Simulation summary

Within r²SCAN, cubic CaF2 is found to have a formation enthalpy of -4.26 eV/atom. Experimentally, it has a formation enthalpy of -1228 kJ/mol (298 K). Within PBE+D3, C15 ZrMo2 (space group Fd-3m, no. 227) is found to have a volume per atom of 17.8 Å³/atom. As measured, ZrMo2 (Fd-3m) has a volume of 17.92 Å³/atom (diffraction). cubic TiH2 was studied in AM05, where its volume per atom equals 7.0 Å³/atom. In the lab, it shows a volume of 7.42 Å³/atom (diffraction). BaV2O6·H2O (space group P2_12_12_1, no. 19) was studied in optB86b-vdW, where its formation enthalpy equals -2.35 eV/atom. Within revTPSS, zircon-type YCrO4 is found to have a lattice constant a of 7.151 angstrom and a c-axis length of 6.245 angstrom. Measurements on YCrO4 (I41/amd) find a = 7.089, c = 6.281 Å (zircon, 300 K, powder XRD). Na2Zn3(SeO3)4 (space group C2/c, no. 15) (geometry optimized with r2SCAN) was studied in HSE, where its calculated smallest direct band-gap energy Eg,dir equals 5.25 eV. Within r²SCAN, AlSb is found to have a compression modulus of 56 GPa. Experimentally, it has a bulk modulus of 58.2 GPa. Within r²SCANh, Pb2O3 (space group P2_1/c, no. 14) is found to have a volume per atom of 15.5 Å³/atom. Measurements on it find a volume of 15.28 Å³/atom (diffraction). chalcopyrite CuAlS2 was studied in RPBE, where its C33 equals 104 GPa, its C44 equals 46.9 GPa and its C66 equals 46.0 GPa. Heusler Ru2MnSi (space group Fm-3m, no. 225) was studied in optB88-vdW, where its Mn spin moment equals 2.94 μB. BaY2ZnO5 (space group Pnma) was studied in GGA-PBE, where its static dielectric constant equals 23.5. In the lab, it shows a static permittivity of 15.4 (ceramic, microwave frequency). Within vdW-DF2, tetragonal KCuF3 (space group I4/mcm, no. 140) (remark: in its own antiferromagnetic order) is found to have a magnetic moment per atom of 0.00 μB/atom. Within r²SCAN0, ZnSe is found to have a static dielectric constant of 8.7. When it is measured, the static permittivity is 8.7. TlSe-type TlInTe2 was studied in BLYP, where its formation enthalpy equals -0.41 eV/atom. Ba5Ta4O15 (space group P-3m1, no. 164) was studied in BLYP (remark: of the electrons alone, at long wavelengths), where its n equals 2.14 and its linear birefringence equals 0.121. CsLiSO4 (space group Pnma, no. 62) was studied in B3LYP, where its lattice constant a equals 9.002 angstrom, its cell length b equals 5.505 angstrom and its c-axis length equals 9.638 angstrom. In the lab, CsLiSO4 (Pnma) shows a = 8.809, b = 5.449, c = 9.444 Å (diffraction, on the paper's own axes).